Computed values

r²SCAN+U predicts that orthorhombic copper metasilicate (space group Pnma) has a volume of 10.3 Å^3/atom. Experimentally, CuSiO3 (R-3) has a volume of 15.50 Å³/atom (diffraction). r²SCAN+rVV10 gives tetragonal Ga2BeGeN4 (space group I-42m) a volume of 10.2 Å^3/atom. HSE06 gives monoclinic ordered Na1.5Li0.5PdC4 (space group Pm) a magnetization M of 0.00 μB per atom. Boltzmann equation in r²SCAN+U gives monoclinic CoCrB2O6 (space group P2/c) a relative contribution of phonon coherences to the lattice thermal conductivity at room temperature (BTE, r2SCAN+U) of 1.22 % and an average phonon linewidth-to-frequency ratio at room temperature from the Boltzmann transport equation with r2SCAN+U of 0.57 %. r²SCAN, from the optical spectrum gives rhombohedral Th4Nd3N7 (space group R3) a free-carrier plasma frequency ω_p of 4.80 eV. Boltzmann equation in r²SCAN+U, with Mg's mass set to 58.7 predicts that tetragonal FeMg2F6 (space group P42/mnm) (temperature: 300, mass of: Mg, mass: 58.7) (remark: without scattering by spins) has a κ_ph along b (300 K, Peierls–Boltzmann equation, r²SCAN+U, mass substitution on one element) of 9.61 W/mK and a phonon thermal conductivity in the c direction at room temperature from the BTE with r2SCAN+U force constants and an artificial mass for one element of 12.12 W/mK. r2SCAN predicts that NiP (space group P63/mmc) has a transport spin polarization (negative if minority spins dominate) of 0.00 %, an ω_p,min over all directions of 6.32 eV, a plasma frequency maximized over polarization directions of 7.18 eV, a resistivity × mean free path (ρλ) of 9.1 10⁻¹⁶ Ω m², a (ρλ)_min (best transport axis) of 7.8 10⁻¹⁶ Ω m² and a ρ_0λ along the worst transport axis of 10.0 10⁻¹⁶ Ω m². r2SCAN predicts that tetragonal PbCs2Ge (space group I-42d) (temperature: 300) has a c-axis lattice thermal conductivity at room temperature from the Boltzmann transport equation with r2SCAN of 0.18 W/mK. r2SCAN predicts that TiTa8Sn (space group R3m) has a magnetization M of 0.05 μB per atom. r2SCAN gives cubic perovskite OsKO3 a volume of 11.8 Å^3/atom. r²SCAN, quasi-harmonic to first order predicts that monoclinic Pt6Si5 (space group P21/m) has a r²SCAN orientation-averaged coefficient of linear thermal expansion at room temperature of 8.8 ppm/K, an average linear thermal expansion coefficient from 300 to 1000 K calculated with r2SCAN of 9.4 ppm/K, a r2SCAN Grüneisen parameter γ at room temperature of 2.07 and a constant-volume thermal pressure coefficient at room temperature from the r2SCAN functional of 5.08 MPa/K. r²SCAN+rVV10 predicts that monoclinic TaHg2BiO3F3 (space group Pc) has a ρ of 9.83 g/cc, an energy above the lowest-energy combination of other phases of 52 meV per atom, an E_coh per atom of 4.53 eV atom⁻¹ and a DOS at E_F of 0.05 per eV per atom. HSE06 gives cubic AuBa2P (space group Fm-3m) a theoretical minimum vertical gap between the valence and conduction bands of 1.30 eV. r2SCAN gives orthorhombic HfSr2O4 (space group Pbam) a ρ of 6.68 g/cc, an energy above the lowest-energy combination of other phases of 47 meV per atom and an E_coh per atom of 6.46 eV atom⁻¹. PBEsol predicts that a (1 1 0)-oriented surface of tetragonal Ni2TaB2 (space group I4/mmm) (spin-restricted) has a work function of 4.57 eV. HSE06 gives PN2H (space group P212121) a theoretical bandgap of 6.21 eV. DD-RSH-CAM with spin-orbit coupling predicts that BeAl2GeN4 (space group I-4) has a theoretical bandgap of 5.32 eV. G0W0 from r²SCAN gives Ti3Pt2CuO (space group Fd-3m) (start: r²SCAN) a τ_e at 2 eV (G₀W₀) of 2.5 fs, an electron IMFP at 2 eV (G0W0) of 0.2 nm, a τ_h at 2 eV (G₀W₀) of 7.4 fs, a G0W0 hole inelastic mean free path at 2 eV of 0.7 nm and an electron IMFP at 5 eV (G0W0) of 0.3 nm. r²SCAN+U predicts that monoclinic SrSeF (space group C2/m) has a ρ of 4.69 g/cc, an energy above the lowest-energy combination of other phases of 101 meV per atom and a DOS at E_F of 0.14 per eV per atom. r²SCAN+rVV10 gives trigonal MgBi4S7 (space group P-3m1) a shear modulus μ of 22 GPa and a Young's modulus of 56 GPa. HSE06 gives tetragonal Ta2BeSiO8 (space group I-4m2) an E_form of -2.85 eV atom⁻¹. r2SCAN gives hexagonal Nb3Mg2LiB12 (space group P6/mmm) a K_0 of 192 GPa. r2SCAN gives orthorhombic Nb2LaB6 (space group Immm) a volume of 11.4 Å^3/atom. r2SCAN gives tetragonal Nb2Ta2SrO6 (space group P4/mmm) a K_0 of 218 GPa.